DFT results

a (105)-oriented ThCr2Si2-type BaPd₂As₂ surface (space group I4/mmm) was studied in DFT-r2SCAN, where its surface energy per unit area equals 0.62 J/m^2.
rhodium hafnium telluride (Rh₄Hf₃Te₄) (space group P-43m) was studied in DFT-r2SCAN, where its crystallographic density Dx equals 9.86 g cm⁻³, its formation energy ΔEcp relative to the most competing phases equals -15 meV per atom and its atomization energy per atom equals 5.43 eV/atom.
Ti2Tc2O11 (space group R-3m) was studied in r2SCAN+rVV10, where its volume per atom equals 14.8 Å³/atom.
Ba₂PtAu₂ intermetallic (space group Amm2) was studied in DFT-r2SCAN, where its ΔEf equals -0.80 eV/atom.
Within r2SCAN+D4, titanium sulfide (Ti₇S₆) (space group P6₃/mmc) is found to have a magnetic moment per atom of 0.00 μB per atom.
Within DD-r2SCANH with spin-orbit coupling, o-Zr₃N₄ is found to have a theoretical VBM–CBM gap of 0.63 eV. As measured, it has a band gap of 1.8 eV (optical absorption).
The (01-13) surface plane of sodium tantalum nitride (NaTa₂N₃) (space group P-3m1) was studied in DFT-r2SCAN, where its E_vac − EF equals 2.11 eV.
Nb4N5 (space group Immm) was studied in DFT-r2SCAN, where its ΔEf equals -1.15 eV/atom.
TaNi2Pd (space group I4/mmm) was studied in DFT-r2SCAN, where its volume per atom equals 13.1 Å³/atom.
The (010) surface plane of titanium tungsten gallium boride (TiW₂Ga₂B₄) (space group Immm) was studied in DFT-r2SCAN, where its surface energy per unit area equals 1.42 J/m^2.
Ca4La6IrPd39Al10 (space group Pmmm) was studied in DFT-r2SCAN, where its ΔEf equals -0.80 eV/atom.
CuBe (space group Pm-3m) was studied in r2SCAN with the RPA's correction, where its mean energy of a vacancy set including the random-phase approximation correction equals 0.98 eV.
Within DFT-HSE06, manganese tin oxide (Mn₂SnO₆) (space group P-31m) is found to have a theoretical VBM–CBM gap of 3.04 eV.
Within r2SCAN+rVV10, LiCuAl2Te4 (space group I-4) is found to have a crystallographic density Dx of 4.69 g cm⁻³, a formation energy ΔEcp relative to the most competing phases of 10 meV per atom and an atomization energy per atom of 3.51 eV/atom.
a (401)-oriented Mg₆GeO₈ surface (space group Cmmm) was studied in DFT-r2SCAN, where its surface energy per unit area equals 1.17 J/m^2.
As₂S₃ (space group I2₁3) was studied in r2SCAN+rVV10, where its magnetic moment per atom equals 0.00 μB per atom.
Within DFT-r2SCAN, a (130)-oriented Ba₅O₄Te surface (space group Cmcm) is found to have a surface energy per unit area of 0.38 J/m^2.
potassium thallium bismuth sulfide (K₅TlBi₄S₁₀) (space group R-3m) was studied in r2SCAN+rVV10, where its magnetic moment per atom equals 0.00 μB per atom.
The (011) surface of RbReO4 (space group Pnma) was studied in r2SCAN+rVV10, where its surface energy per unit area equals 0.28 J/m^2.
niobium vanadium rhenium nitride (NbV₂Re₆N₆) (space group P6₃/mmc) was studied in DFT-r2SCAN, where its volume per atom equals 10.6 Å³/atom.
Within DFT-r2SCAN, the (01-12) surface of CaYZn17 (space group R3m) is found to have a surface energy per unit area of 1.20 J/m^2.
yttrium gold oxide (YAuO₂) (space group P6₃/mmc) was studied in DFT-r2SCAN, where its ΔEf equals -2.44 eV/atom.
thorium telluride (ThTe₄) (space group P4/mcc) was studied in r2SCAN+rVV10, where its crystallographic density Dx equals 6.53 g cm⁻³, its formation energy ΔEcp relative to the most competing phases equals 98 meV per atom and its atomization energy per atom equals 4.09 eV/atom.
La₄FeIr₅ intermetallic (space group C2/m) was studied in DFT-r2SCAN, where its incompressibility equals 120 GPa.
HgXe₃₅ (space group P-6m2) was studied in rev-vdW-DF2, where its crystallographic density Dx equals 3.72 g cm⁻³ and its formation energy ΔEcp relative to the most competing phases equals 7 meV per atom.
Within r2SCAN+rVV10, Zn(OH)F (space group Pnma) is found to have a theoretical VBM–CBM gap of 3.37 eV. Measurements on Zn(OH)F (Pna21) find an optical gap of 3.6 eV (298 K, direct transition assumed in Tauc analysis, UV-Vis Tauc plot).
RuPt intermetallic (space group P4/mmm) was studied in DFT-r2SCAN, where its magnetic moment per atom equals 0.00 μB per atom.
Within DFT-r2SCAN, potassium sodium aluminum oxide (KNa₁₀Al₁₁O₂₂) (space group Cm) is found to have a crystallographic density Dx of 2.78 g cm⁻³, a formation energy ΔEcp relative to the most competing phases of 32 meV per atom and an atomization energy per atom of 5.36 eV/atom.
Within DFT-HSE06, LiBa₃SbO₆ (space group R-3c) is found to have a theoretical VBM–CBM gap of 4.88 eV.
Within DFT-HSE06, Sr₂MgTeO₆ (space group R-3) is found to have a theoretical minimum vertical gap between the valence and conduction bands of 4.64 eV and a theoretical Eg^SOC of 4.61 eV.
Within DFT-r2SCAN, Na₂SrGeSb₂(PO₄)₆ (space group C2/c) is found to have a crystallographic density Dx of 3.76 g cm⁻³, a formation energy ΔEcp relative to the most competing phases of 6 meV per atom and an atomization energy per atom of 5.08 eV/atom.
Within DFT-r2SCAN, CsNbTeO₆ (space group P4₁22) is found to have a theoretical minimum vertical gap between the valence and conduction bands of 2.73 eV.